According to r²SCAN, tetragonal Ni2GeS4 in I-42m has a volume of 18.6 Å³ per atom.
According to PBEsol+D3(BJ), rock-salt sodium bromide in Fm-3m has a volume of 24.5 Å³ per atom. In experiments on NaBr (Fm-3m), the volume is 26.64 Å³/atom (diffraction).
According to r²SCAN, LaNbO4 in P21/c has a volume of 14.1 Å³ per atom. In experiments on LaNbO4 (C2/c), the volume is 13.85 Å³/atom (diffraction).
According to PBEsol, tetragonal Mg5CdPt4Au2 in I4/mmm (at p = 15 GPa) has a volume of 14.7 Å³ per atom.
According to PBEsol, ZnGePAs in I212121 has a volume of 21.0 Å³ per atom.
At the PBEsol level, orthorhombic scandium(III) oxide (Sc2O3) in Immm shows a volume of 12.4 Å³ per atom. Experimentally, Sc2O3 (Ia-3) has a volume of 11.80 Å³/atom (diffraction).
At the PBEsol level, cinnabar-type mercuric selenide shows a volume of 25.3 Å³ per atom. In experiments on HgSe (F-43m), the volume is 28.07 Å³/atom (diffraction).
According to AM05, tetragonal Hf2NbSb in P4/mmm has a volume of 20.2 Å³ per atom.
At the r²SCAN+rVV10 level, tetragonal Hf2CrIn in P4/mmm (+0.8% [100] uniaxial strain) shows a volume of 18.8 Å³ per atom.
According to r²SCAN, trigonal In2Al2AsBi3 in P3m1 has a volume of 32.7 Å³ per atom.
At the PBEsol level, tetragonal Nb2Ga in I4/mmm shows a volume of 16.7 Å³ per atom.
At the PBEsol level, rhombohedral InGa4P5 in R3m (-1% [0001] uniaxial strain) shows a volume of 21.0 Å³ per atom.
At the LDA level, tetragonal MoNiGa in I4mm shows a volume of 12.7 Å³ per atom.
At the SevenNet-0 (machine-learned potential) level, InSnF5 in Immm shows a volume of 20.9 Å³ per atom.
According to r²SCAN+D3(BJ), tetragonal InCu2SiS4 in I-42m has a volume of 19.4 Å³ per atom.
At the SG4 level, tetragonal Ba3Lu2O7 in I4/mmm ((110)-plane biaxial strain: +2%) shows a volume of 16.9 Å³ per atom.